| Formula | Symmetry | Case | Functional | Remark | Average volume per atom [A^3/atom] | experiment |
|---|---|---|---|---|---|---|
| TbNdNi<sub>2</sub>Cd<sub>8</sub> | Cmmm, #65 | - | DFT (PBE) | - | 21.7 | - |
| CaFeOS | Cmc2<sub>1</sub>, #36 | under biaxial strain of -0.5% in the (001) plane | CHGNet 0.3.0 (machine-learned potential) | doubtful: it relaxed to a cell whose proportions differ from the given one's by over 8% | 18.1 | unstrained CaFeOS (P63mc): volume = 17.29 Å³/atom (293 K, diffraction) |
| TiWN<sub>2</sub> | P4/mmm, #123 | - | PET-OMat-S (machine-learned potential) | - | 10.0 | - |
| In4SbAs2P | P-42m | -3% biaxial strain in the (110) plane | GFN1-xTB (tight binding) | - | 26.9 | - |
| CaIrS<sub>2</sub>O | Cmcm, #63 | pressurized to 10 GPa | DFT (PBEsol) | - | 14.4 | - |
| Ge<sub>4</sub>SSe<sub>2</sub>Te | Pm, #6 | -0.5% axial strain in the [010] direction | rev-vdW-DF2 | - | 24.1 | - |
| TiN (titanium mononitride) | - | -0.8% axial strain in the [111] direction | DFT (PBE) | - | 9.5 | unstrained TiN (Fm-3m): volume = 9.51 Å³/atom (diffraction) |
| Hg2SeTe | P3m1 | - | DFT (PBE) | - | 33.9 | - |
| AlBr<sub>3</sub> (aluminium bromide) | R-3, #148 | - | rev-vdW-DF2 | - | 27.0 | AlBr3 (P21/c): volume = 34.16 Å³/atom (293 K, diffraction) |
| Au4NF | P-43m | - | PBE+D3 | - | 19.1 | - |
| SnWO<sub>5</sub> | Pmm2, #25 | pressurized to 12 GPa | DFT (r2SCAN) | - | 13.2 | - |
| KLaMg<sub>2</sub>O<sub>4</sub> | P4/mmm, #123 | under biaxial strain of -1.5% in the (001) plane | DFT (PBEsol) | - | 14.2 | - |
| Ni<sub>3</sub>Cu<sub>3</sub>Sn<sub>2</sub> | P-6m2, #187 | - | DFT-LDA | - | 12.7 | - |
| Ga<sub>3</sub>Al<sub>3</sub>PAs<sub>5</sub> | P3m1, #156 | - | DFT (r2SCAN) | - | 22.5 | - |
| Hf<sub>3</sub>N<sub>2</sub>S<sub>3</sub> | P-62m, #189 | - | PET-OMAD-S (machine-learned potential) | - | 15.3 | - |
| ordered WS<sub>0.75</sub>Se<sub>1.25</sub> | Cm, #8 | -1.5% axial strain in the [010] direction | PET-OMat-S+D3(BJ) (machine-learned potential) | - | 18.9 | - |
| Na<sub>4</sub>TeO<sub>5</sub> | P-1, #2 | under biaxial strain of -3.6% in the (100) plane | DFT (PBE) | - | 12.1 | unstrained Na4TeO5 (P-1): volume = 11.88 Å³/atom (diffraction) |
| ZrTaWC₃ | P3̄m1 | P3̄m1 atomic arrangement with 0% mixed pairs | PET-MAD-S 1.6 (machine-learned potential) | - | 11.4 | - |
| ordered Hf<sub>0.5</sub>Zr<sub>0.5</sub>Ni<sub>3</sub> | P-6m2, #187 | - | r2SCAN+rVV10 | - | 12.6 | - |
| B1 lead sulphide | - | - | PET-OMAD-S (machine-learned potential) | - | 25.7 | volume = 25.86 Å³/atom (120 K, diffraction) |
| Pd2CoF6 | P42/mnm | - | PBE+U | - | 13.7 | - |
| NbW<sub>2</sub>C<sub>3</sub> | P-62m, #189 | pressurized to 10 GPa | DFT (r2SCAN) | - | 10.5 | - |
| CoPt<sub>2</sub>NiSi<sub>2</sub> | R3m, #160 | pressurized to 12 GPa | DFT (PBEsol) | - | 13.4 | - |
| Ba<sub>2</sub>ZrRuO<sub>6</sub> | Fm-3m, #225 | - | DFT (r2SCAN) | - | 13.8 | - |